Simulation summary

SrCd2Al3 (space group P6/mmm, #191) was studied in DFT (r2SCAN), where its resistivity at 300 K equals 17.0 μΩ cm.
Within HISS, CdI2-type germanium diiodide (space group P-3m1, #164) ((0001) in-plane biaxial strain of -0.75%) is found to have a calculated smallest direct gap of 2.891 eV. When unstrained GeI2 (P-3m1) is measured, the band gap is 2.59 eV (optical measurement).
Within r2SCAN+rVV10, MgBe3C8 (space group Immm, #71) (remark: doubtful: the cell and its end members may not have kept one structure) is found to have an energy of mixing from MgC2 and BeC2 in the P42/mnm structure of 60.70 meV/atom.
Within PET-OMAD-S+D3(BJ) (machine-learned potential), LiAgGa2Se4 (space group I-42m, #121) is found to have a bulk modulus of 52 GPa.
Within DFT (r2SCAN), AgTlTe (space group Pnma, #62) ((001) in-plane biaxial strain of +0.8%) is found to have a calculated band gap of 0.89 eV.
Within DFT (PBEsol), ordered Zr0.75Hf0.25Al2 (space group P3m1, #156) (remark: doubtful) is found to have a resistivity at 300 K of 42.0 μΩ cm.
Within SCAN, ordered CaPd2Si0.5Ge0.5As (space group Amm2, #38) is found to have a density of states within about 0.4 eV of the Fermi level of 0.446 states/eV per atom.
CuGeAsS (space group R3m, #160) was studied in PET-MAD-S 1.6 (machine-learned potential), where its elastic constant C44 equals 29.03 GPa, its Poisson's ratio (Hill average) equals 0.286, its longitudinal speed of sound in a polycrystal equals 4.799 km/s, its transverse speed of sound in a polycrystal equals 2.629 km/s and its elastic Debye temperature equals 320.3 K.